{"formula": "hexagonal SnSc₃N₂", "sg": "No. 194", "xc": "DFT-PBEsol", "energy of formation [eV/atom]": -1.66}
{"formula": "double perovskite ReMnBa₂O₆", "xc": "PBE+U", "energy of formation [eV/atom]": -2.66}
{"formula": "Ti4AuC2As", "sg": "P-6m2", "case": "+3% uniaxial strain along [11-20]", "xc": "DFT-r2SCAN", "lattice constant a [Å]": 3.135, "lattice constant c [Å]": 12.68, "density [g/cm³]": 7.354, "mean distance to the nearest neighbour [Å]": 2.272, "shortest distance from C to its first shell of neighbours [Å]": 2.120, "longest distance from C to its first shell of neighbours [Å]": 2.179}
{"formula": "FrCs2Ag3Sb2", "sg": "R-3m", "xc": "BEEF-vdW", "volume [Å³/atom]": 41.0}
{"formula": "Y4STe5", "sg": "C2/m", "xc": "DFT-PBEsol", "density [g/cm³]": 5.484, "mean distance to the nearest neighbour [Å]": 2.942, "lattice constant a [Å]": 18.32, "lattice constant b [Å]": 4.159, "lattice constant c [Å]": 8.384, "β of the conventional cell [°]": 103.4}
{"formula": "orthorhombic GeH₃Cl", "sg": "No. 36", "xc": "PET-OMAD-S+D3(BJ) (machine-learned potential)", "volume [Å³/atom]": 13.9}
{"formula": "LuAgCuAl", "sg": "F-43m", "xc": "DFT-r2SCAN", "density of states within about 0.2 eV of the Fermi level [states/eV per atom]": 0.336, "mean Fermi velocity [10⁵ m/s]": 7.101, "shear modulus (Hill average) [GPa]": 25.38, "Young's modulus (Hill average) [GPa]": 70.45, "elastic constant C11 [GPa]": 133.5, "elastic constant C12 [GPa]": 90.62}
{"formula": "trigonal Ni₁₂Zr₂Si₇", "sg": "No. 147", "case": "-3.6% biaxial strain parallel to (112̄0)", "xc": "DFT-PBEsol", "density of states within about 0.4 eV of the Fermi level [states/eV per atom]": 0.491, "energy relative to the unstrained cell [meV/atom]": 30.21, "mean in-plane stress, positive in tension [GPa]": -11.54}
{"formula": "tetragonal TiGeO₄", "sg": "No. 113", "xc": "TASK", "theoretical smallest direct gap [eV]": 2.439}
{"formula": "In8As7Sb", "sg": "R3", "xc": "MACE-MPA-0+D3(BJ) (machine-learned potential)", "energy of formation [eV/atom]": -0.10}
{"formula": "anatase (TiO₂)", "case": "-3% biaxial strain parallel to (001)", "xc": "WC", "volume [Å³/atom]": 11.3, "lab value": "unstrained TiO2 (I41/amd): volume = 11.36 Å³/atom (diffraction)"}
{"formula": "Ga2Se3", "sg": "P61", "case": "on the lattice of Ga2S3", "xc": "DFT-HSE06", "theoretical smallest direct gap [eV]": 2.092, "lab value": "unstrained Ga2Se3 (α, sphalerite, F-43m): smallest direct gap = 2.1 eV"}